Within HISS, a (111)-oriented Br6 Cs2 Np1 surface (Fm-3m) (12.7 Å film) is found to have a calculated band gap E<sub>g</sub> of 4.09 eV.
Within MACE-MPA-0 (machine-learned potential), Ga1 La2 Te1 (R-3m) is found to have a volume of 32.8 Å^3/atom.
A neutral Ca-on-Pd antisite defect in Au8 Ca1 Pd4 (C2/m) (26-atom cell, from the pure elements) was studied in r²SCAN, where its formation enthalpy equals -0.84 eV.
a (010)-oriented As1 Ge1 P1 Zn1 surface (Cc) (15.7 Å film) was studied in WC, where its ionization potential (IP) equals 5.11 eV.
Within r²SCAN, a Ge-on-Al substitution (site 1 of 3) in Al6 Ni3 Pt1 Ru2 (P4/mmm) (4.17% Ge) is found to have a N(E) within ~0.4 eV of E<sub>F</sub> of 0.366 states/eV per atom.
A Ru-on-Zn substitution in ilmenite-type ZnSnO<sub>3</sub> (R-3) (1 in 8) was studied in r²SCAN, where its calculated maximum gap around the Fermi energy equals 2.298 eV and its calculated energy gap between occupied and unoccupied states equals 0.000 eV. As measured, undoped ZnSnO3 (R-3) has an optical gap of 3.7 eV (at an unstated temperature, by optical absorption).
The (100) surface of KCO2H (Cmcm) (11.7 Å film) was studied in HISS, where its calculated band gap E<sub>g</sub> equals 7.03 eV.
A S-on-N substitution (site 4 of 7) in Al3 N7 Sc4 (Cm) (1 in 21) was studied in GGA-PBEsol (remark: doubtful), where its substitutional energy equals 2.04 eV.
A Re-on-Pt substitution in 1T-PtS<sub>2</sub> (1 in 9) was studied in GW (G0W0@r²SCAN), where its calculated maximum gap around the Fermi energy equals 0.973 eV and its calculated energy gap between occupied and unoccupied states equals 0.973 eV. As measured, undoped PtS2 (P-3m1) has a band gap of 0.95 eV.
Within GGA-PBEsol, a neutral B interstitial defect in C6 Hf5 Ti1 (P-3m1) (36-atom cell, from the pure elements) is found to have a formation enthalpy of 1.09 eV.
A Rh-on-Ga substitution (site 2 of 2) in hexagonal Ga<sub>2</sub>S<sub>3</sub> (1 in 12) was studied in HSE (remark: doubtful: two programs disagree under PBEsol), where its average nearest-neighbor distance at the 4-coordinate dopant site equals 2.371 Å.
Within GGA-PBEsol, Co5 Ir2 Ru3 (P3m1) is found to have a N(E) within ~0.4 eV of E<sub>F</sub> of 1.044 states/eV per atom, a spin polarization around the Fermi energy of -13.60 % and a maximum site-projected spin moment of 1.790 Bohr magnetons.